We ran GGA-PBE on Ni2SiAl (space group P4/mmm) and found that its volume is 11.6 A^3/atom.
When CrCo<sub>10</sub>Cu<sub>4</sub>Sn<sub>5</sub> (space group No. 166) is calculated with GGA-PBE, the volume is 13.2 A^3/atom.
When PtCu (space group No. 38) is calculated with DFT-LDA, the volume is 13.7 A^3/atom.
We ran GGA-PBEsol on YScInN<sub>3</sub> (space group No. 156) and found that its volume is 12.6 A^3/atom.
Measurements on ReSTe (F-43m) find a volume of 21.19 Å³/atom (diffraction). We ran DFT-LDA on ReSTe (space group No. 186) and found that its volume is 19.5 A^3/atom.
We ran SevenNet-0 (machine-learned potential) on TiTaNbN<sub>3</sub> (space group No. 44) and found that its volume is 10.5 A^3/atom.
We ran MACE-MPA-0 (machine-learned potential) on CuSbTe2O8 (space group Pm) and found that its volume is 16.9 A^3/atom.
When unstrained SiO2 (C2221) is measured, the volume is 15.08 Å³/atom (diffraction). When orthorhombic tridymite (silica) (space group No. 20) (+4.5% uniaxial strain along [010]) is calculated with GGA-PBEsol, the volume is 15.7 A^3/atom.
When Zn<sub>3</sub>Sb<sub>2</sub> (trizinc diantimonide) (space group No. 224) is calculated with GGA-PBE, the volume is 26.1 A^3/atom.
Experimentally, MgCdC2O6 (R-3) has a volume of 10.30 Å³/atom (diffraction). When dolomite-type MgCdC2O6 (space group R-3) is calculated with GGA-PBE, the volume is 10.7 A^3/atom.
We ran TPSS on ScAgO<sub>3</sub> (space group No. 185) (at 4 GPa) and found that its volume is 12.2 A^3/atom.
Experiment gives InP (F-43m) a volume of 25.41 Å³/atom (diffraction). When zinc-blende indium phosphide (space group No. 216) is calculated with PET-OMat-S (machine-learned potential), the volume is 26.5 A^3/atom.
When WMnB8 (space group P2/m) is calculated with GGA-PBE, the volume is 8.0 A^3/atom.
When SnC<sub>8</sub>Si (space group No. 1) (P1 order with 80% unlike pairs) is calculated with PET-OMat-S (machine-learned potential), the volume is 8.3 A^3/atom.
We ran PBE+D3(BJ) on InGaSe<sub>2</sub> (space group No. 186) and found that its volume is 26.9 A^3/atom.
We ran PET-OMat-S (machine-learned potential) on SnGe3Si2N8 (space group Pm) and found that its volume is 12.6 A^3/atom.